N4 Nb1 W2 Zr1 (space group Pmm2, no. 25) by GGA-PBE -> density of states N(E) averaged over approximately E_F ± 0.2 eV 0.271 states/eV per atom
C1 Si1 (space group P63/mmc, no. 194) by GFN1-xTB (tight binding) -> energy difference ΔE with respect to the zincblende phase 868.1 meV per atom
PrMnO2S (space group P4/mmm) by PET-OMat-S (machine-learned potential) (remark: without LO-TO splitting) -> top zone-centre optical mode 491 cm-1
ordered Cs0.5Rb0.5Au (space group P4/mmm, no. 123) by r²SCAN (remark: doubtful) -> electron effective mass 0.28 m₀
Li4ZrCO6 (space group C2), on the lattice of Li4TiCO6 by GGA-PBEsol -> electron effective mass 1.54 m₀
Mo1 Se4 Sn1 (space group P-6m2, no. 187) by PBE+D3(BJ) -> volume 22.2 Å3/atom
delafossite CuAlO2 (space group R-3m, no. 166) by GGA-PBEsol (remark: without LO-TO splitting) -> top zone-centre optical mode 753 cm-1 [observed: highest zone-centre phonon = 767.2 cm⁻¹ (rhombohedral delafossite, Raman spectroscopy)]
Ge1 N2 Zn1 (space group R3m, no. 160) by WC (remark: doubtful: it includes the strain energy of another functional's geometry) -> E_form -0.14 eV/atom